Crystal  Space group  System  lab value  Theory  Remark  Result
Cu2MoTe4  I-4  neutral Te vacancy, 35-atom cell, from the pure elements  -  r²SCAN  doubtful: it includes the strain energy of another functional's geometry  defect formation enthalpy ΔHf 2.68 eV
Tb2O3  P-3m1  -  Tb2O3 (C2/m): volume 14.19 Å³/atom (diffraction)  GGA-PBEsol  -  mean atomic volume 13.4 Å^3/atom
(001) Nb3Ga2C surface  P4132, No. 213  3.5 Å thick layer  -  SOGGA  -  WF 3.83 eV
L12 CoPt3  -  Ti_Co, 1 in every 8 substituted  -  HSE  -  average DOS within approximately ±0.4 eV of the Fermi level 0.553 states/eV per atom; spin polarisation of the electronic states near the Fermi level 0.04 %; total magnetic moment per cell 23.33 Bohr magnetons; largest single-site spin moment (m_max) 2.531 Bohr magnetons
LaPt4Ni  P6/mmm  -  -  r²SCAN  -  c33 324.6 GPa; c44 75.81 GPa; Poisson's ratio (Hill) 0.321; polycrystalline longitudinal elastic wave velocity vl 4.372 km s⁻¹; transverse acoustic velocity vT in polycrystalline form 2.244 km s⁻¹; elastic Debye temperature θD 287.0 K
copper diselenide  -  thin film exposing the (10-10) face, slab thickness of about 10 Å  -  DFT-LDA  -  WF 5.29 eV
ZrAuZn2  Fm-3m  (110) surface, 9.0 Å film  -  GGA-PBEsol  -  WF 4.35 eV
(010) BiAlTe3 surface  P21/m, No. 11  4.1 Å thick layer  -  HSE  -  computed bandgap 2.43 eV
CaIn6Sn  P4/mmm, No. 123  Mg_In (site 1 of 2), 1 in every 24 substituted  -  GGA-PBEsol  -  substitution energy -0.02 eV
Hf2WTiC4  R3m  neutral C vacancy (next to 3 Hf and 3 Ti), 32-atom cell, from the pure elements  -  BLYP  doubtful: it includes the strain energy of another functional's geometry  defect formation enthalpy ΔHf 1.17 eV
Cu2HgO4  I41/amd  -  -  r2SCANh  -  computed maximum gap around the Fermi energy 1.611 eV; computed electronic gap between occupied and empty levels 1.611 eV
SrCuCrAs2  I-4m2, No. 119  -  -  r²SCAN  -  E_form -0.68 eV atom⁻¹
Mo3As2P  R32, No. 155  -  -  SCAN  doubtful: it includes the strain energy of another functional's geometry  E_form -0.37 eV atom⁻¹
(100) Na2LiPSe4 surface  I-4, No. 82  10.7 Å thick layer  -  r²SCAN  -  E_vac − E_CBM 3.78 eV
(110) RhBi4 surface  P4/nbm, No. 125  19.9 Å thick layer  -  r²SCAN  -  E_surf 0.45 J/m²
Zr4PtSi  P4/mcc  (101) surface, 8.3 Å film  -  mBEEF  -  WF 3.60 eV